Computed values

We ran r2SCAN on Ga2Rh3Sr (space group P6/mmm) and found that its enthalpy of formation is -0.70 eV/atom.
We ran r2SCAN on Co5Sc (space group P6/mmm) and found that its enthalpy of formation is -0.09 eV/atom.
When MnHg8O (space group C2/m) is calculated with r2SCAN, the enthalpy of formation is -0.36 eV/atom.
We ran PBE on Al8Ba3 (space group Immm) and found that its enthalpy of formation is -0.21 eV/atom.
When Rb2CoCl4 (space group Pnma) is calculated with r2SCAN+U+rVV10, the enthalpy of formation is -1.77 eV/atom.
When As3CaRh4 (space group P4/mmm) is calculated with r2SCAN, the enthalpy of formation is -0.74 eV/atom.
When BeCrO4 (space group I-4) is calculated with r2SCAN, the enthalpy of formation is -2.11 eV/atom.
We ran r2SCAN+U+rVV10 on CaCrF5 (space group C2/c) and found that its enthalpy of formation is -3.55 eV/atom.
When tetragonal barium tetrafluorostannate is calculated with r2SCAN+rVV10, the enthalpy of formation is -3.39 eV/atom.
We ran PBE on Ta3Mo5B7 (space group Pmm2) and found that its enthalpy of formation is -0.57 eV/atom.
When Nb3NiS6 (space group P6322) is calculated with PBE, the enthalpy of formation is -1.03 eV/atom.
When Au3Gd3Sb4 (space group I-43d) is calculated with r2SCAN+rVV10, the enthalpy of formation is -0.93 eV/atom.
We ran r2SCAN on AsLiNa2 (space group F-43m) and found that its enthalpy of formation is -0.58 eV/atom.
We ran r2SCAN+rVV10 on AsMnPd (space group F-43m) and found that its enthalpy of formation is -0.39 eV/atom.
We ran PBE+U on MnO3Rb2 (space group C2/c) and found that its enthalpy of formation is -1.67 eV/atom.
We ran PBEsol on CuKS3Th (space group Cmcm) and found that its enthalpy of formation is -1.49 eV/atom.
When TiMo4B15 (space group R3m) is calculated with PBE, the enthalpy of formation is -0.36 eV/atom.
When Ba2P2Zn (space group Ibam) is calculated with rev-vdW-DF2, the enthalpy of formation is -0.98 eV/atom.
When Pd2RhTi (space group P4/mmm) is calculated with r2SCAN, the enthalpy of formation is -0.63 eV/atom.
When BrCa2FeO3 (space group P4/nmm) is calculated with r2SCAN+U, the enthalpy of formation is -2.54 eV/atom.
We ran HSE06 on As2Ba4O (space group I4mm) and found that its enthalpy of formation is -1.65 eV/atom.
In the lab, I2O5 (P21/c) shows a formation enthalpy of -158.1 kJ/mol, or -0.2341 eV/atom. We ran r2SCAN on iodine pentoxide (space group P21/c) and found that its enthalpy of formation is -0.22 eV/atom.
When KO6ScTi2 (space group Amm2) is calculated with r2SCAN, the enthalpy of formation is -3.25 eV/atom.
When CuO4Rb4 (space group C2/m) is calculated with r2SCAN, the enthalpy of formation is -1.11 eV/atom.
We ran r2SCAN on InPtSc (space group P-62m) and found that its enthalpy of formation is -1.03 eV/atom.
We ran r2SCAN on Y3Au2Al4 (space group P-62m) and found that its enthalpy of formation is -0.71 eV/atom.
We ran HSEsol on CdRbSb (space group Pnma) and found that its enthalpy of formation is -0.44 eV/atom.
We ran r2SCANh on B3La4N6 (space group C2/m) and found that its enthalpy of formation is -1.42 eV/atom.
When Cl4CrNa2 (space group P21/c) is calculated with r2SCAN+U, the enthalpy of formation is -1.77 eV/atom.
When Cs2CuF6Pb (space group I4/mmm) is calculated with r2SCAN, the enthalpy of formation is -2.53 eV/atom.
We ran PBE on La2Ir3Si2 (space group Cmcm) and found that its enthalpy of formation is -0.94 eV/atom.
When F6Li3Ni (space group C2/m) is calculated with r2SCAN+U, the enthalpy of formation is -2.65 eV/atom.